Calculated properties

* LaAuCu2 [Amm2]: optB88-vdW density of states within about 0.2 eV of the Fermi level 0.491 states/eV per atom
* PtNb2Se6 [C2/m], at 3 GPa: HLE17 density of states within about 0.2 eV of the Fermi level 0.162 states/eV per atom
* Hg<sub>2</sub>C [Fm-3m]: MN15-L density of states within about 0.2 eV of the Fermi level 0.294 states/eV per atom, mean Fermi velocity 5.093 10⁵ m/s
* Ta<sub>2</sub>MoS<sub>4</sub>Se<sub>2</sub> [P-6m2], -1.5% equibiaxial strain in (0001): HSE06 density of states within about 0.2 eV of the Fermi level 0.400 states/eV per atom
* GeSi4C [Imm2]: r2SCAN density of states within about 0.2 eV of the Fermi level 0.015 states/eV per atom
* Gd<sub>2</sub>Co<sub>2</sub>B<sub>3</sub>C [P1]: PBEsol density of states within about 0.2 eV of the Fermi level 0.620 states/eV per atom, spin polarisation near the Fermi level -4.79 %, largest spin moment on one atom 6.938 μB
* Ca<sub>2</sub>MgNi<sub>4</sub>Al<sub>3</sub> [P-4m2]: LDA density of states within about 0.2 eV of the Fermi level 0.533 states/eV per atom
* FePt<sub>3</sub> [I4/mmm]: LDA density of states within about 0.2 eV of the Fermi level 1.170 states/eV per atom, mean Fermi velocity 2.821 10⁵ m/s, spin polarisation near the Fermi level -8.51 %, largest spin moment on one atom 2.985 μB, orbital moment of the most magnetic element 0.093 μB [experiment: FePt3 (Pm-3m): ordered moment = 3.3 μB (for Fe, in the phase with alternating ferromagnetic (110) sheets, on a bulk sample)]
* TiCo<sub>4</sub>Ga<sub>3</sub> [Pmmm], fixed MnCo<sub>4</sub>Ga<sub>3</sub> cell: PBEsol density of states within about 0.2 eV of the Fermi level 0.605 states/eV per atom, spin polarisation near the Fermi level 33.21 %, largest spin moment on one atom 0.370 μB
* NbMoS<sub>4</sub>, nanosheet, +4% equibiaxial in-plane strain: r2SCAN density of states within about 0.2 eV of the Fermi level 0.382 states/eV per atom, energy relative to the unstrained cell 45.25 meV/atom, mean in-plane stress, positive in tension 5.567 N/m
* SrCuO2 [Cmcm], at 5 GPa: PBEsol density of states within about 0.2 eV of the Fermi level 0.168 states/eV per atom
* TiCo2NiSi5 [P3m1], +1.6% uniaxial strain along [11-20]: SCAN density of states within about 0.2 eV of the Fermi level 0.354 states/eV per atom, energy relative to the unstrained cell 2.325 meV/atom, uniaxial stress, positive in tension 3.411 GPa
* Mg<sub>2</sub>Ni<sub>3</sub>Si Laves phase: r2SCAN density of states within about 0.2 eV of the Fermi level 0.375 states/eV per atom
* SrPd<sub>3</sub>Cu<sub>2</sub> [P6/mmm]: PBEsol density of states within about 0.2 eV of the Fermi level 0.444 states/eV per atom
* HfSiGe<sub>2</sub> [Amm2]: r2SCAN density of states within about 0.2 eV of the Fermi level 0.447 states/eV per atom
* FeBSi [C2/m]: PBEsol density of states within about 0.2 eV of the Fermi level 0.324 states/eV per atom, spin polarisation near the Fermi level -54.87 %, largest spin moment on one atom 0.584 μB